DFT results

- CsAuO2 in Cmcm: DD-r²SCANH with spin-orbit coupling excess of the least direct gap over the band gap by DD-r2SCANH 0.35 eV
- TiO(OH)2 in Cm: r²SCAN+rVV10 density 2.84 g/cm³, energy above competing phases 50 meV/atom, cohesive energy 5.20 eV/atom
- hexagonal DyRu3B2 in P6/mmm, No. 191: DFT-PBE bulk modulus 225 GPa
- orthorhombic W2SeS2Cl in Pmm2, No. 25: r²SCAN+rVV10 density 8.26 g/cm³, energy above competing phases 419 meV/atom, cohesive energy 4.92 eV/atom, states at Fermi level 0.43 per eV per atom
- rhombohedral K4MgTe3O12 in R-3m, No. 166: DFT-r2SCAN net magnetic moment 0.00 μB/atom
- hexagonal SrLaNi4Pt6 in P6/mmm, No. 191: DFT-r2SCAN volume 16.9 Å³/atom
- NaScSe2 in R-3m: HSEsol computed band gap 2.09 eV
- NiVO3 in P-1: DFT-r2SCAN magnetisation 0.00 T, lead of parallel spins over the best other order -42.3 meV per magnetic atom
- tetragonal Lu2Ag in I4/mmm, No. 139: DFT-r2SCAN density 10.26 g/cm³, energy above competing phases 43 meV/atom, cohesive energy 4.01 eV/atom, states at Fermi level 0.65 per eV per atom
- hexagonal CsPF6 (cesium hexafluorophosphate) in P63/mmc, No. 194: r²SCAN0 computed least direct gap 11.35 eV, density 3.44 g/cm³, energy above competing phases -245 meV/atom
- tetragonal K2Na2PdH4 in I4mm, No. 107: r²SCAN+rVV10 formation energy -0.27 eV/atom
- tetragonal LiBePO4 (lithium beryllium phosphate) in I-4, No. 82: DFT-r2SCAN electronic permittivity by r2SCAN 2.49
- cubic TaIrSi in F-43m, No. 216, compare: structure: DFT-PBE volume in PBE 17.54 Å³ per atom, formation energy in PBE -0.725 eV per atom; vs experiment: TaIrSi (Pnma): volume 14.64 Å³/atom (diffraction)
- GdIrSi in Pnma: DFT-r2SCAN density 11.50 g/cm³, energy above competing phases 10 meV/atom, cohesive energy 6.33 eV/atom, states at Fermi level 0.33 per eV per atom
- tetragonal SrOsB in P4/nmm, No. 129: DFT-r2SCAN bulk modulus 44 GPa
- half-Heusler YAuSn: DFT-r2SCAN density 8.95 g/cm³, energy above competing phases -176 meV/atom, cohesive energy 4.56 eV/atom
- orthorhombic Sr2ScAlO5 in Ima2, No. 46: DFT-r2SCAN density 4.39 g/cm³, cohesive energy 6.23 eV/atom
- monoclinic Ni3HfB2O8 in P21/c, No. 14: r²SCAN+U net magnetic moment 0.00 μB/atom
- rhombohedral ordered SrI0.5Cl1.5 in R3m, No. 160: r²SCAN+rVV10 formation energy -2.65 eV/atom
- tetragonal GdIr2B2 in I4/mmm, No. 139: DFT-r2SCAN bulk modulus 145 GPa
- RaMnCrO4 in Cc: DFT-r2SCAN largest atomic moment 3.80 μB, magnetisation 0.30 T
- Ag4SrCu2O8 in I4/mmm: DFT-r2SCAN computed band gap 0.00 eV
- tetragonal Ba3Mn9Sb2As6 in I-4m2, No. 119: r²SCAN+rVV10 density 5.68 g/cm³, energy above competing phases 29 meV/atom, cohesive energy 3.86 eV/atom
- KTaI3Cl3 in R3m: r²SCAN+rVV10 volume 38.9 Å³/atom